Relaxed structures from a DFT study of Hf on Mo's site in MoS2 (P63/mmc)

They can include metastable forms and reference structures, such as a clean host or a free molecule. Learned potentials proposed many of the starting structures, and made any amorphous part.

A periodic cell (HfMo17S36), relaxed in r2SCAN+rVV10 with forces of up to 0.10 eV/Å left:
54
Lattice="9.5196 0 0 4.7598 8.2442 0 0 0 12.4361" pbc="T T T"
S 1.667 0.873 1.53
S 7.862 0.877 1.524
S 9.522 3.756 1.53
S 4.765 0.915 1.555
S 3.171 3.666 1.562
S 6.355 3.669 1.564
S 4.765 6.421 1.566
S 7.945 6.42 1.554
S 11.105 6.421 1.554
Mo 3.195 1.816 3.104
Mo 6.315 1.818 3.103
Hf 9.509 1.823 3.102
Mo 4.756 4.578 3.103
Mo 7.931 4.614 3.103
Mo 11.1 4.609 3.103
Mo 6.374 7.309 3.103
Mo 9.518 7.327 3.104
Mo 12.664 7.309 3.104
S 3.173 3.668 4.643
S 6.354 3.669 4.641
S 4.765 6.42 4.64
S 1.665 0.873 4.678
S 4.765 0.916 4.653
S 7.864 0.877 4.681
S 9.521 3.757 4.676
S 7.943 6.42 4.652
S 11.106 6.421 4.654
S 3.174 1.828 7.773
S 6.347 1.829 7.773
S 9.52 1.83 7.773
S 4.76 4.578 7.774
S 7.933 4.578 7.773
S 11.106 4.578 7.772
S 6.347 7.327 7.774
S 9.52 7.327 7.773
S 12.693 7.327 7.772
Mo 1.591 0.921 9.327
Mo 4.764 0.92 9.326
Mo 7.938 0.921 9.326
Mo 3.177 3.668 9.326
Mo 6.351 3.668 9.326
Mo 9.524 3.669 9.325
Mo 4.764 6.417 9.326
Mo 7.938 6.417 9.326
Mo 11.111 6.417 9.325
S 3.172 1.833 10.88
S 6.345 1.833 10.879
S 9.518 1.834 10.878
S 4.758 4.581 10.878
S 7.933 4.581 10.878
S 11.103 4.582 10.879
S 6.345 7.33 10.879
S 9.519 7.33 10.879
S 12.691 7.33 10.879

A periodic cell (HfMo17S36, atomic moments summing to 1.7 μB), relaxed in r2SCAN+rVV10 with forces of up to 0.12 eV/Å left:
54
Lattice="9.5196 0 0 4.7598 8.2442 0 0 0 12.4361" pbc="T T T"
S 1.659 0.87 1.515
S 4.757 0.917 1.547
S 7.862 0.875 1.522
S 9.516 3.755 1.518
S 7.953 6.421 1.544
S 11.098 6.411 1.545
S 3.185 3.671 1.56
S 6.355 3.665 1.561
S 4.765 6.427 1.561
Mo 3.191 1.83 3.104
Mo 6.302 1.822 3.107
Hf 9.519 1.829 3.104
Mo 4.766 4.587 3.104
Mo 7.934 4.62 3.106
Mo 11.109 4.597 3.104
Mo 6.388 7.306 3.101
Mo 9.52 7.329 3.104
Mo 12.655 7.295 3.1
S 3.184 3.674 4.648
S 6.356 3.667 4.648
S 4.764 6.427 4.645
S 1.661 0.869 4.691
S 4.755 0.916 4.662
S 7.861 0.876 4.686
S 9.515 3.753 4.692
S 7.95 6.424 4.664
S 11.101 6.413 4.662
S 3.174 1.831 7.773
S 6.345 1.83 7.773
S 9.519 1.831 7.772
S 4.76 4.579 7.772
S 7.933 4.579 7.773
S 11.105 4.578 7.772
S 6.346 7.327 7.773
S 9.518 7.328 7.774
S 12.694 7.328 7.772
Mo 1.591 0.92 9.325
Mo 4.764 0.921 9.327
Mo 7.938 0.921 9.325
Mo 3.178 3.669 9.325
Mo 6.351 3.668 9.325
Mo 9.524 3.669 9.326
Mo 4.764 6.417 9.325
Mo 7.937 6.416 9.325
Mo 11.111 6.416 9.324
S 3.171 1.832 10.879
S 6.347 1.832 10.878
S 9.518 1.832 10.878
S 4.758 4.581 10.878
S 7.931 4.58 10.877
S 11.106 4.581 10.877
S 6.345 7.329 10.878
S 9.519 7.327 10.877
S 12.691 7.328 10.877

A periodic cell (HfMo17S36, charge -2), relaxed in r2SCAN+rVV10 with forces of up to 0.11 eV/Å left:
54
Lattice="9.5196 0 0 4.7598 8.2442 0 0 0 12.4361" pbc="T T T"
S 1.66 0.882 1.509
S 4.765 0.914 1.535
S 7.866 0.88 1.509
S 9.524 3.747 1.509
S 11.103 6.421 1.539
S 3.172 3.666 1.561
S 6.353 3.668 1.559
S 4.764 6.42 1.56
S 7.943 6.42 1.551
Mo 3.204 1.818 3.103
Mo 6.31 1.822 3.102
Hf 9.514 1.827 3.102
Mo 4.76 4.582 3.101
Mo 7.93 4.607 3.102
Mo 11.106 4.612 3.103
Mo 6.367 7.312 3.102
Mo 9.52 7.33 3.103
Mo 12.665 7.304 3.103
S 3.175 3.668 4.643
S 6.352 3.669 4.643
S 4.765 6.418 4.643
S 1.658 0.882 4.696
S 4.765 0.914 4.671
S 7.868 0.88 4.695
S 9.523 3.744 4.695
S 7.941 6.419 4.654
S 11.105 6.42 4.668
S 3.173 1.832 7.771
S 6.346 1.832 7.771
S 9.519 1.833 7.77
S 4.759 4.581 7.769
S 7.932 4.58 7.771
S 11.106 4.58 7.77
S 6.345 7.328 7.771
S 9.519 7.329 7.771
S 12.693 7.33 7.77
Mo 1.591 0.92 9.326
Mo 4.764 0.92 9.327
Mo 7.938 0.92 9.327
Mo 3.178 3.668 9.327
Mo 6.349 3.668 9.327
Mo 9.524 3.668 9.328
Mo 4.763 6.415 9.327
Mo 7.936 6.416 9.327
Mo 11.111 6.416 9.326
S 3.173 1.831 10.884
S 6.347 1.831 10.884
S 9.52 1.831 10.884
S 4.76 4.579 10.885
S 7.932 4.579 10.883
S 11.107 4.58 10.883
S 6.345 7.328 10.883
S 9.52 7.327 10.883
S 12.693 7.328 10.883

A periodic cell (HfMo17S36, charge -1, atomic moments summing to 0.8 μB), relaxed in r2SCAN+rVV10:
54
Lattice="9.5196 0 0 4.7598 8.2442 0 0 0 12.4361" pbc="T T T"
S 1.663 0.877 1.521
S 4.764 0.915 1.547
S 7.864 0.879 1.519
S 9.522 3.753 1.523
S 11.104 6.422 1.547
S 3.172 3.667 1.563
S 6.354 3.669 1.563
S 4.765 6.42 1.564
S 7.943 6.421 1.553
Mo 3.199 1.816 3.104
Mo 6.314 1.82 3.104
Hf 9.511 1.825 3.104
Mo 4.757 4.579 3.103
Mo 7.931 4.612 3.104
Mo 11.103 4.611 3.104
Mo 6.372 7.309 3.104
Mo 9.519 7.329 3.104
Mo 12.666 7.306 3.104
S 3.173 3.667 4.645
S 6.354 3.668 4.644
S 4.765 6.419 4.644
S 1.663 0.876 4.686
S 4.765 0.914 4.662
S 7.864 0.877 4.689
S 9.522 3.752 4.685
S 7.943 6.42 4.655
S 11.105 6.421 4.661
S 3.173 1.831 7.77
S 6.346 1.831 7.771
S 9.52 1.832 7.77
S 4.759 4.58 7.77
S 7.932 4.579 7.771
S 11.106 4.58 7.77
S 6.346 7.328 7.771
S 9.52 7.328 7.771
S 12.693 7.328 7.77
Mo 1.591 0.92 9.325
Mo 4.764 0.92 9.325
Mo 7.938 0.92 9.325
Mo 3.177 3.668 9.325
Mo 6.35 3.668 9.325
Mo 9.524 3.668 9.325
Mo 4.764 6.416 9.325
Mo 7.937 6.416 9.325
Mo 11.111 6.416 9.325
S 3.172 1.832 10.881
S 6.346 1.832 10.88
S 9.519 1.832 10.88
S 4.759 4.58 10.88
S 7.932 4.58 10.879
S 11.105 4.581 10.88
S 6.345 7.329 10.88
S 9.52 7.328 10.88
S 12.692 7.329 10.88

A periodic cell (HfMo17S36, charge +1, atomic moments summing to 0.8 μB), relaxed in r2SCAN+rVV10 with forces of up to 0.12 eV/Å left:
54
Lattice="9.5196 0 0 4.7598 8.2442 0 0 0 12.4361" pbc="T T T"
S 1.663 0.867 1.524
S 7.861 0.873 1.526
S 9.516 3.761 1.529
S 7.952 6.42 1.546
S 4.76 0.917 1.555
S 3.183 3.668 1.562
S 6.357 3.665 1.564
S 4.766 6.426 1.562
S 11.1 6.413 1.552
Mo 3.19 1.825 3.104
Mo 6.308 1.82 3.108
Hf 9.515 1.824 3.104
Mo 4.762 4.584 3.103
Mo 7.931 4.623 3.107
Mo 11.105 4.6 3.104
Mo 6.385 7.303 3.099
Mo 9.518 7.328 3.104
Mo 12.658 7.299 3.098
S 3.18 3.674 4.646
S 6.357 3.667 4.646
S 4.764 6.427 4.642
S 1.666 0.867 4.681
S 4.756 0.916 4.654
S 7.859 0.876 4.681
S 9.515 3.758 4.681
S 7.947 6.426 4.661
S 11.104 6.417 4.655
S 3.175 1.83 7.776
S 6.345 1.829 7.776
S 9.519 1.83 7.776
S 4.76 4.577 7.777
S 7.934 4.578 7.776
S 11.105 4.577 7.775
S 6.346 7.326 7.776
S 9.519 7.327 7.777
S 12.694 7.327 7.775
Mo 1.592 0.921 9.325
Mo 4.765 0.921 9.327
Mo 7.939 0.921 9.325
Mo 3.178 3.669 9.325
Mo 6.352 3.669 9.325
Mo 9.525 3.669 9.326
Mo 4.765 6.418 9.326
Mo 7.938 6.417 9.326
Mo 11.112 6.417 9.324
S 3.17 1.832 10.876
S 6.346 1.833 10.876
S 9.518 1.833 10.875
S 4.757 4.582 10.874
S 7.931 4.581 10.874
S 11.105 4.582 10.875
S 6.345 7.33 10.875
S 9.519 7.328 10.875
S 12.689 7.329 10.874

A periodic cell (HfMo37S76), relaxed in r2SCAN+rVV10:
114
Lattice="-11.1062 -8.2442 0 1.5866 -13.7404 0 -3.1732 -5.4962 12.4361" pbc="T T T"
S -7.844 -21.119 1.537
S -9.52 -18.221 1.534
S -0.084 -12.873 1.534
S -9.523 -12.802 1.548
S -6.347 -12.821 1.545
S -4.741 -10.081 1.55
S -0.006 -7.283 1.549
S -6.357 -18.329 1.563
S -4.774 -15.585 1.55
S -1.619 -15.6 1.553
S -7.928 -15.529 1.552
S -3.209 -12.838 1.553
S -11.107 -10.063 1.563
S -7.9 -10.099 1.551
S -1.576 -10.079 1.561
S -6.303 -7.343 1.553
S -3.156 -7.329 1.55
S -4.769 -4.592 1.552
S -1.591 -4.564 1.551
Hf -9.522 -20.15 3.106
Mo -6.291 -20.176 3.108
Mo -4.775 -17.416 3.106
Mo -7.927 -17.347 3.104
Mo -3.196 -14.669 3.106
Mo -0.045 -14.689 3.107
Mo -9.522 -14.624 3.105
Mo -6.342 -14.642 3.104
Mo -11.11 -11.891 3.106
Mo -7.924 -11.916 3.106
Mo -4.772 -11.909 3.105
Mo -1.637 -11.927 3.105
Mo -9.474 -9.192 3.108
Mo -6.321 -9.171 3.107
Mo -3.156 -9.163 3.105
Mo -0.006 -9.101 3.103
Mo -4.737 -6.419 3.107
Mo -1.587 -6.39 3.105
Mo -3.189 -3.677 3.107
S -6.358 -18.326 4.649
S -1.574 -10.078 4.648
S -7.847 -21.116 4.677
S -3.183 -18.332 4.661
S -9.52 -18.217 4.675
S -4.774 -15.583 4.66
S -1.62 -15.599 4.659
S -11.111 -15.527 4.66
S -7.928 -15.529 4.658
S -0.085 -12.872 4.677
S -9.523 -12.803 4.663
S -6.347 -12.822 4.665
S -3.209 -12.837 4.658
S -11.109 -10.063 4.651
S -7.9 -10.1 4.662
S -4.74 -10.081 4.662
S -6.303 -7.343 4.661
S -3.155 -7.329 4.661
S -1.591 -4.565 4.662
S -11.105 -22.9 7.77
S -9.518 -20.152 7.769
S -6.345 -20.153 7.77
S -11.105 -17.404 7.77
S -7.932 -17.404 7.769
S -4.758 -17.405 7.771
S -1.584 -17.404 7.772
S -12.692 -14.656 7.772
S -9.518 -14.657 7.771
S -6.345 -14.657 7.771
S -3.171 -14.656 7.77
S -11.105 -11.908 7.772
S -7.933 -11.909 7.771
S -4.759 -11.909 7.77
S -1.586 -11.908 7.769
S -9.519 -9.16 7.771
S -6.347 -9.16 7.77
S -3.172 -9.161 7.769
S -4.758 -6.413 7.771
Mo -9.519 -23.816 9.327
Mo -11.106 -21.068 9.325
Mo -7.932 -21.068 9.326
Mo -12.693 -18.321 9.325
Mo -9.518 -18.32 9.325
Mo -6.345 -18.321 9.325
Mo -3.172 -18.321 9.326
Mo -11.106 -15.573 9.326
Mo -7.932 -15.572 9.327
Mo -4.758 -15.573 9.325
Mo -1.586 -15.572 9.326
Mo -12.692 -12.824 9.328
Mo -9.519 -12.824 9.327
Mo -6.346 -12.824 9.326
Mo -3.173 -12.824 9.326
Mo -7.933 -10.076 9.326
Mo -4.76 -10.076 9.324
Mo -6.346 -7.328 9.325
Mo -3.173 -7.329 9.326
S -11.106 -22.898 10.882
S -7.933 -22.899 10.882
S -12.693 -20.151 10.881
S -9.519 -20.151 10.88
S -6.345 -20.15 10.881
S -11.106 -17.404 10.88
S -7.932 -17.403 10.88
S -4.758 -17.403 10.881
S -1.586 -17.403 10.883
S -12.693 -14.656 10.882
S -9.52 -14.655 10.882
S -6.345 -14.655 10.881
S -3.172 -14.654 10.882
S -11.105 -11.907 10.883
S -7.933 -11.906 10.882
S -4.76 -11.906 10.88
S -6.346 -9.159 10.881
S -3.174 -9.159 10.881
S -4.759 -6.411 10.882

A periodic cell (HfMo37S76, charge -2), relaxed in r2SCAN+rVV10:
114
Lattice="-11.1062 -8.2442 0 1.5866 -13.7404 0 -3.1732 -5.4962 12.4361" pbc="T T T"
S -7.859 -21.108 1.516
S -9.518 -18.234 1.515
S -1.609 -15.589 1.547
S -7.929 -15.545 1.547
S -0.072 -12.865 1.516
S -6.346 -12.823 1.546
S -3.197 -12.833 1.547
S -7.912 -10.09 1.547
S -6.319 -7.337 1.547
S -0.003 -7.299 1.547
S -6.35 -18.322 1.56
S -4.769 -15.577 1.551
S -9.52 -12.811 1.551
S -11.106 -10.069 1.56
S -4.749 -10.08 1.55
S -1.581 -10.076 1.56
S -3.161 -7.328 1.55
S -4.766 -4.588 1.55
S -1.591 -4.568 1.55
Hf -9.52 -20.151 3.106
Mo -6.303 -20.161 3.106
Mo -7.92 -17.361 3.107
Mo -4.763 -17.408 3.106
Mo -3.187 -14.664 3.106
Mo -0.03 -14.687 3.106
Mo -9.52 -14.639 3.106
Mo -6.348 -14.645 3.106
Mo -11.109 -11.9 3.106
Mo -7.923 -11.91 3.106
Mo -4.768 -11.913 3.106
Mo -1.628 -11.917 3.106
Mo -9.49 -9.188 3.106
Mo -6.332 -9.166 3.106
Mo -3.166 -9.16 3.106
Mo -0.011 -9.118 3.106
Mo -4.746 -6.42 3.106
Mo -1.584 -6.395 3.106
Mo -3.187 -3.669 3.106
S -7.859 -21.108 4.697
S -6.35 -18.322 4.653
S -3.179 -18.328 4.662
S -9.519 -18.234 4.697
S -4.769 -15.577 4.661
S -1.609 -15.589 4.665
S -11.11 -15.543 4.665
S -7.929 -15.545 4.666
S -0.072 -12.865 4.696
S -9.52 -12.811 4.661
S -6.346 -12.823 4.666
S -3.197 -12.833 4.665
S -11.106 -10.069 4.652
S -7.912 -10.09 4.665
S -4.749 -10.079 4.661
S -1.581 -10.076 4.652
S -6.319 -7.337 4.665
S -3.161 -7.328 4.662
S -1.591 -4.568 4.662
S -11.106 -22.902 7.769
S -9.519 -20.152 7.766
S -6.344 -20.151 7.769
S -11.107 -17.404 7.769
S -7.931 -17.404 7.769
S -4.758 -17.404 7.77
S -1.586 -17.404 7.772
S -12.692 -14.655 7.771
S -9.519 -14.656 7.769
S -6.345 -14.656 7.77
S -3.172 -14.656 7.77
S -11.106 -11.909 7.77
S -7.933 -11.908 7.77
S -4.759 -11.908 7.77
S -1.586 -11.907 7.769
S -9.519 -9.161 7.768
S -6.346 -9.159 7.769
S -3.173 -9.16 7.769
S -4.759 -6.411 7.77
Mo -9.518 -23.816 9.326
Mo -11.105 -21.068 9.324
Mo -7.932 -21.068 9.323
Mo -12.693 -18.32 9.326
Mo -9.519 -18.32 9.323
Mo -6.345 -18.319 9.327
Mo -3.172 -18.32 9.328
Mo -11.106 -15.572 9.326
Mo -7.932 -15.572 9.325
Mo -4.759 -15.571 9.326
Mo -1.586 -15.572 9.328
Mo -12.692 -12.824 9.328
Mo -9.519 -12.824 9.326
Mo -6.346 -12.823 9.326
Mo -3.172 -12.824 9.326
Mo -7.932 -10.075 9.325
Mo -4.759 -10.075 9.326
Mo -6.345 -7.327 9.326
Mo -3.172 -7.328 9.325
S -11.104 -22.9 10.882
S -7.932 -22.899 10.881
S -12.691 -20.153 10.882
S -9.518 -20.152 10.879
S -6.346 -20.152 10.882
S -11.105 -17.405 10.881
S -7.933 -17.404 10.881
S -4.759 -17.403 10.883
S -1.586 -17.404 10.886
S -12.693 -14.657 10.883
S -9.519 -14.656 10.882
S -6.346 -14.656 10.882
S -3.173 -14.655 10.883
S -11.105 -11.907 10.883
S -7.932 -11.907 10.882
S -4.759 -11.908 10.882
S -6.346 -9.16 10.882
S -3.173 -9.16 10.883
S -4.759 -6.413 10.883

A periodic cell (HfMo37S76, charge -1, atomic moments summing to 0.9 μB), relaxed in r2SCAN+rVV10:
114
Lattice="-11.1062 -8.2442 0 1.5866 -13.7404 0 -3.1732 -5.4962 12.4361" pbc="T T T"
S -7.849 -21.115 1.53
S -9.519 -18.224 1.53
S -0.081 -12.87 1.529
S -6.346 -12.822 1.547
S -7.905 -10.096 1.55
S -0.004 -7.289 1.55
S -6.353 -18.325 1.563
S -4.771 -15.581 1.552
S -1.614 -15.595 1.552
S -7.928 -15.535 1.551
S -9.521 -12.806 1.55
S -3.204 -12.836 1.551
S -11.107 -10.066 1.562
S -4.745 -10.081 1.551
S -1.578 -10.078 1.562
S -6.309 -7.341 1.551
S -3.158 -7.328 1.552
S -4.767 -4.59 1.552
S -1.591 -4.566 1.552
Hf -9.521 -20.15 3.107
Mo -6.295 -20.17 3.108
Mo -7.923 -17.351 3.107
Mo -4.769 -17.411 3.108
Mo -3.192 -14.666 3.107
Mo -0.037 -14.689 3.108
Mo -9.52 -14.629 3.107
Mo -6.344 -14.642 3.107
Mo -11.108 -11.895 3.107
Mo -7.923 -11.913 3.107
Mo -4.77 -11.911 3.107
Mo -1.634 -11.922 3.107
Mo -9.479 -9.192 3.108
Mo -6.325 -9.169 3.107
Mo -3.161 -9.161 3.107
Mo -0.009 -9.106 3.107
Mo -4.741 -6.42 3.108
Mo -1.585 -6.392 3.107
Mo -3.188 -3.673 3.108
S -7.85 -21.115 4.685
S -6.354 -18.325 4.652
S -3.18 -18.331 4.663
S -9.519 -18.223 4.684
S -4.771 -15.581 4.663
S -1.614 -15.595 4.663
S -11.11 -15.533 4.665
S -7.928 -15.535 4.663
S -0.081 -12.87 4.686
S -9.521 -12.807 4.664
S -6.346 -12.822 4.668
S -3.204 -12.836 4.663
S -11.107 -10.066 4.653
S -7.904 -10.096 4.665
S -4.744 -10.081 4.663
S -1.577 -10.078 4.652
S -6.309 -7.341 4.664
S -3.158 -7.329 4.663
S -1.591 -4.567 4.663
S -11.105 -22.901 7.77
S -9.519 -20.152 7.768
S -6.345 -20.152 7.77
S -11.106 -17.403 7.769
S -7.931 -17.403 7.769
S -4.758 -17.404 7.771
S -1.585 -17.404 7.772
S -12.692 -14.655 7.771
S -9.519 -14.656 7.771
S -6.345 -14.656 7.771
S -3.171 -14.656 7.77
S -11.106 -11.908 7.771
S -7.933 -11.908 7.771
S -4.759 -11.908 7.77
S -1.586 -11.907 7.769
S -9.519 -9.16 7.77
S -6.346 -9.159 7.77
S -3.172 -9.16 7.769
S -4.759 -6.411 7.771
Mo -9.519 -23.816 9.327
Mo -11.106 -21.068 9.325
Mo -7.932 -21.069 9.325
Mo -12.693 -18.321 9.326
Mo -9.519 -18.32 9.324
Mo -6.345 -18.32 9.326
Mo -3.172 -18.321 9.328
Mo -11.106 -15.572 9.326
Mo -7.932 -15.572 9.326
Mo -4.759 -15.573 9.326
Mo -1.586 -15.572 9.328
Mo -12.692 -12.824 9.329
Mo -9.519 -12.824 9.327
Mo -6.346 -12.824 9.327
Mo -3.173 -12.824 9.326
Mo -7.933 -10.076 9.326
Mo -4.76 -10.076 9.326
Mo -6.346 -7.328 9.326
Mo -3.173 -7.329 9.326
S -11.105 -22.899 10.883
S -7.932 -22.899 10.883
S -12.692 -20.152 10.882
S -9.519 -20.152 10.881
S -6.345 -20.152 10.882
S -11.106 -17.404 10.881
S -7.932 -17.404 10.882
S -4.759 -17.403 10.883
S -1.586 -17.404 10.885
S -12.692 -14.656 10.883
S -9.519 -14.656 10.883
S -6.345 -14.656 10.883
S -3.173 -14.655 10.883
S -11.105 -11.907 10.884
S -7.932 -11.907 10.883
S -4.759 -11.907 10.882
S -6.346 -9.16 10.882
S -3.173 -9.159 10.883
S -4.759 -6.412 10.884

A periodic cell (HfMo17S36), relaxed in HSE06:
54
Lattice="9.5196 0 0 4.7598 8.2442 0 0 0 12.4361" pbc="T T T"
S 1.674 0.867 1.548
S 7.853 0.871 1.542
S 9.519 3.767 1.549
S 4.763 0.914 1.574
S 3.17 3.665 1.581
S 6.353 3.667 1.584
S 4.763 6.42 1.585
S 7.944 6.421 1.569
S 11.102 6.42 1.572
Mo 3.2 1.816 3.104
Mo 6.311 1.818 3.104
Hf 9.508 1.821 3.104
Mo 4.753 4.576 3.103
Mo 7.927 4.622 3.103
Mo 11.104 4.614 3.104
Mo 6.378 7.301 3.104
Mo 9.518 7.328 3.104
Mo 12.662 7.304 3.104
S 4.763 0.913 4.635
S 3.171 3.665 4.627
S 6.353 3.667 4.623
S 4.763 6.419 4.623
S 7.944 6.421 4.639
S 11.103 6.42 4.636
S 1.673 0.866 4.661
S 7.853 0.87 4.667
S 9.519 3.767 4.658
S 3.175 1.831 7.791
S 6.348 1.831 7.791
S 9.521 1.832 7.791
S 4.761 4.58 7.792
S 7.934 4.58 7.791
S 11.108 4.58 7.79
S 6.348 7.329 7.792
S 9.522 7.329 7.791
S 12.694 7.328 7.791
Mo 1.591 0.921 9.326
Mo 4.764 0.92 9.325
Mo 7.938 0.92 9.325
Mo 3.177 3.668 9.325
Mo 6.351 3.668 9.325
Mo 9.524 3.669 9.324
Mo 4.764 6.417 9.325
Mo 7.938 6.417 9.325
Mo 11.111 6.417 9.325
S 3.174 1.834 10.86
S 6.347 1.834 10.86
S 9.52 1.834 10.859
S 4.76 4.582 10.859
S 7.934 4.582 10.858
S 11.106 4.583 10.859
S 6.347 7.33 10.859
S 9.521 7.331 10.86
S 12.693 7.33 10.859

A periodic cell (HfMo17S36, charge -1, net moment 1 μB), relaxed in HSE06:
54
Lattice="9.5196 0 0 4.7598 8.2442 0 0 0 12.4361" pbc="T T T"
S 1.669 0.872 1.539
S 7.855 0.873 1.536
S 9.521 3.762 1.541
S 4.763 0.913 1.565
S 3.171 3.666 1.581
S 6.351 3.668 1.582
S 4.763 6.417 1.582
S 7.942 6.42 1.57
S 11.102 6.421 1.565
Mo 3.205 1.818 3.104
Mo 6.309 1.823 3.104
Hf 9.509 1.822 3.104
Mo 4.755 4.578 3.104
Mo 7.926 4.615 3.104
Mo 11.108 4.616 3.104
Mo 6.371 7.303 3.104
Mo 9.519 7.328 3.104
Mo 12.666 7.301 3.104
S 4.764 0.912 4.644
S 3.171 3.665 4.628
S 6.352 3.667 4.627
S 4.763 6.417 4.627
S 7.942 6.42 4.639
S 11.103 6.421 4.643
S 1.67 0.871 4.67
S 7.855 0.872 4.673
S 9.521 3.76 4.668
S 3.175 1.833 7.79
S 6.348 1.833 7.79
S 9.521 1.833 7.789
S 4.761 4.581 7.789
S 7.934 4.581 7.79
S 11.108 4.581 7.79
S 6.347 7.329 7.79
S 9.521 7.33 7.79
S 12.694 7.329 7.79
Mo 1.591 0.92 9.325
Mo 4.764 0.92 9.325
Mo 7.938 0.92 9.325
Mo 3.178 3.668 9.325
Mo 6.35 3.668 9.325
Mo 9.524 3.668 9.325
Mo 4.764 6.416 9.325
Mo 7.937 6.417 9.325
Mo 11.111 6.417 9.325
S 3.174 1.833 10.86
S 6.348 1.833 10.86
S 9.521 1.833 10.86
S 4.761 4.581 10.86
S 7.934 4.581 10.859
S 11.107 4.582 10.859
S 6.347 7.329 10.86
S 9.521 7.329 10.86
S 12.694 7.329 10.86

A periodic cell (HfMo17S36, charge -2), relaxed in HSE06:
54
Lattice="9.5196 0 0 4.7598 8.2442 0 0 0 12.4361" pbc="T T T"
S 1.663 0.878 1.525
S 7.859 0.876 1.526
S 9.523 3.752 1.525
S 4.763 0.913 1.555
S 3.172 3.666 1.579
S 6.35 3.669 1.578
S 4.763 6.417 1.579
S 7.941 6.419 1.571
S 11.103 6.42 1.558
Mo 3.206 1.822 3.104
Mo 6.307 1.826 3.103
Hf 9.514 1.828 3.103
Mo 4.758 4.58 3.103
Mo 7.924 4.606 3.103
Mo 11.112 4.613 3.103
Mo 6.365 7.306 3.103
Mo 9.521 7.33 3.104
Mo 12.669 7.299 3.103
S 3.173 3.666 4.628
S 6.35 3.669 4.627
S 4.763 6.415 4.628
S 7.941 6.418 4.636
S 11.104 6.42 4.649
S 1.662 0.877 4.681
S 4.763 0.913 4.653
S 7.86 0.876 4.68
S 9.522 3.75 4.681
S 3.175 1.834 7.79
S 6.347 1.834 7.79
S 9.521 1.834 7.788
S 4.761 4.582 7.788
S 7.933 4.581 7.79
S 11.107 4.581 7.79
S 6.346 7.329 7.79
S 9.52 7.33 7.79
S 12.694 7.33 7.79
Mo 1.591 0.92 9.325
Mo 4.764 0.92 9.326
Mo 7.938 0.92 9.326
Mo 3.178 3.668 9.326
Mo 6.35 3.668 9.326
Mo 9.524 3.668 9.326
Mo 4.764 6.415 9.326
Mo 7.936 6.416 9.326
Mo 11.111 6.416 9.325
S 3.174 1.833 10.862
S 6.348 1.833 10.862
S 9.521 1.833 10.863
S 4.761 4.581 10.863
S 7.933 4.581 10.861
S 11.108 4.581 10.861
S 6.347 7.329 10.861
S 9.521 7.328 10.861
S 12.694 7.329 10.862

A periodic cell (HfMo17S36, charge +1, net moment 1 μB), relaxed in HSE06:
54
Lattice="9.5196 0 0 4.7598 8.2442 0 0 0 12.4361" pbc="T T T"
S 1.671 0.861 1.541
S 7.85 0.867 1.547
S 9.514 3.77 1.544
S 4.757 0.914 1.57
S 3.18 3.667 1.581
S 6.357 3.663 1.583
S 4.764 6.425 1.582
S 7.953 6.421 1.556
S 11.097 6.411 1.567
Mo 3.198 1.824 3.105
Mo 6.296 1.819 3.108
Hf 9.517 1.828 3.105
Mo 4.763 4.582 3.104
Mo 7.929 4.635 3.107
Mo 11.108 4.607 3.104
Mo 6.395 7.295 3.1
Mo 9.516 7.327 3.104
Mo 12.651 7.29 3.1
S 4.754 0.914 4.639
S 3.178 3.672 4.628
S 6.357 3.665 4.628
S 4.762 6.427 4.623
S 11.099 6.414 4.64
S 1.673 0.861 4.666
S 7.848 0.869 4.661
S 9.513 3.769 4.667
S 7.95 6.426 4.652
S 3.176 1.831 7.794
S 6.346 1.83 7.794
S 9.521 1.831 7.794
S 4.761 4.578 7.794
S 7.935 4.579 7.794
S 11.106 4.578 7.793
S 6.348 7.327 7.794
S 9.52 7.329 7.794
S 12.695 7.328 7.793
Mo 1.592 0.92 9.325
Mo 4.765 0.921 9.327
Mo 7.938 0.921 9.325
Mo 3.178 3.669 9.325
Mo 6.352 3.669 9.325
Mo 9.524 3.669 9.325
Mo 4.765 6.418 9.325
Mo 7.938 6.417 9.325
Mo 11.111 6.417 9.323
S 3.172 1.834 10.857
S 6.348 1.834 10.857
S 9.519 1.834 10.856
S 4.759 4.583 10.856
S 7.933 4.583 10.856
S 11.106 4.584 10.856
S 6.347 7.331 10.856
S 9.52 7.329 10.856
S 12.691 7.33 10.856

A periodic cell (HfMo17S36, net moment 2 μB), relaxed in HSE06:
54
Lattice="9.5196 0 0 4.7598 8.2442 0 0 0 12.4361" pbc="T T T"
S 1.666 0.864 1.533
S 7.855 0.871 1.544
S 9.514 3.762 1.532
S 4.75 0.914 1.562
S 3.185 3.672 1.576
S 6.356 3.663 1.583
S 4.762 6.428 1.585
S 7.954 6.423 1.561
S 11.093 6.407 1.56
Mo 3.196 1.837 3.104
Mo 6.286 1.816 3.106
Hf 9.525 1.835 3.105
Mo 4.767 4.586 3.104
Mo 7.936 4.629 3.105
Mo 11.116 4.597 3.105
Mo 6.398 7.303 3.103
Mo 9.521 7.329 3.105
Mo 12.64 7.285 3.103
S 4.75 0.913 4.647
S 3.185 3.673 4.633
S 6.356 3.664 4.627
S 4.762 6.428 4.623
S 7.953 6.424 4.648
S 11.095 6.407 4.648
S 1.667 0.864 4.675
S 7.854 0.871 4.665
S 9.514 3.762 4.677
S 3.175 1.832 7.791
S 6.347 1.832 7.791
S 9.52 1.832 7.79
S 4.761 4.58 7.79
S 7.934 4.581 7.791
S 11.107 4.58 7.791
S 6.347 7.328 7.792
S 9.52 7.329 7.791
S 12.694 7.329 7.791
Mo 1.591 0.92 9.325
Mo 4.764 0.92 9.326
Mo 7.937 0.92 9.325
Mo 3.178 3.668 9.325
Mo 6.35 3.668 9.325
Mo 9.524 3.668 9.324
Mo 4.764 6.416 9.325
Mo 7.937 6.416 9.325
Mo 11.111 6.417 9.324
S 3.173 1.833 10.859
S 6.348 1.833 10.859
S 9.52 1.833 10.859
S 4.76 4.582 10.859
S 7.933 4.582 10.858
S 11.107 4.582 10.858
S 6.347 7.329 10.858
S 9.52 7.329 10.859
S 12.693 7.329 10.858
